Computed values

NbOCl3·H2O (P21/m) was studied in HSE06 hybrid DFT, where its calculated smallest direct band-gap energy Eg,dir equals 4.25 eV.
Ga1 Zr2 (I4/mcm) was studied in r2SCAN meta-GGA, where its ρ_calc equals 6.87 g/cm^3 and its electronic DOS g(EF) equals 0.90 per eV per atom.
Within the Bethe-Salpeter equation (on r2SCAN's bands), F1 N1 Si1 (Pca21) is found to have a Bethe-Salpeter binding energy Eb of the first singlet exciton of 0.994 eV and an E(S1) − E(T1) of 231.5 meV.
Within r2SCAN meta-GGA, Ga1 Pt3 (P4/mbm) is found to have a total magnetic moment per atom of 0.00 μB/atom.
triclinic Ca5(AsO4)3F apatite was studied in r2SCAN meta-GGA, where its ΔEf equals -2.65 eV per atom.
Lu3Pd3Bi2As (P-62m) was studied in r2SCAN meta-GGA, where its ρ_calc equals 11.60 g/cm^3, its energy above the convex hull of competing phases equals 218 meV/atom, its cohesive energy (E_coh) equals 4.48 eV per atom and its electronic DOS g(EF) equals 0.15 per eV per atom.
H2 Na2 O1 (Cm) was studied in GGA-PBEsol, where its ΔEf equals -0.86 eV per atom.
CdNb2O6 (P-3) was studied in HSE06 hybrid DFT, where its static dielectric constant κ equals 23.2.
Within PBEsol+DMFT at 600 K with a fixed double counting, Fe1 H2 Ta2 (I4/mmm) (double counting: fixed, kelvin: 600) is found to have a magnetic-ion share of the DMFT DOS at the gap edge where that share is smaller (0 if gapless or if a wide band sets the gap) of 0.0 %.
Ge1 Hf1 Rh1 (P-62m) was studied in r2SCAN meta-GGA, where its ω_log (r2SCAN) equals 10.7 meV, its defect-free London length λL with the r2SCAN functional equals 90 nm, its coherence length ξ of the defect-free superconductor calculated with the r2SCAN functional equals 73 nm, its spread of SC gap Δ(k) over the FS, r2SCAN equals 84 % and its r2SCAN product λ⟨ω²⟩ of EPC constant and mean square phonon frequency equals 139 meV².
Within GGA-PBEsol, Cu2 Pd2 Sn1 Zn3 (Fmmm) is found to have a total magnetic moment per atom of 0.00 μB/atom.
Within GGA-PBEsol, Ac1 Pt2 Sb2 Sr1 (P-3m1) is found to have a 300 K resistivity of 8-nm-wide square nanowires calculated with spin-orbit interaction of 40.0 uOhm cm.
Within r2SCAN meta-GGA, Li1 Mo1 N2 (R-3m) is found to have a ΔEf of -0.58 eV per atom. In the lab, Li1 Mo1 N2 (R3) shows a formation enthalpy of -1 eV/atom (high-temperature calorimetry).
Ba1 Si2 (R-3m) was studied in GGA-PBEsol, where its PBEsol orientation-averaged coefficient of linear thermal expansion α at room temperature in the full quasiharmonic approximation equals 6.4 ×10⁻⁶ K⁻¹ and its PBEsol thermal expansion mode cancellation ratio −α_neg/α_pos at room temperature equals 17 %. Experiment gives Ba1 Si2 (Pnma) a linear thermal expansion coefficient of 8.2 10⁻⁶/K (293 to 923 K).
Within r2SCAN meta-GGA, Cl6 Ho1 Na3 (R-3) (without spin polarization) is found to have a ΔEf of -2.32 eV per atom.
H1 La1 Si1 Tc1 (P4/nmm) was studied in r2SCAN meta-GGA (remark: the magnetic order is undecided), where its total magnetic moment per atom equals 0.23 μB/atom.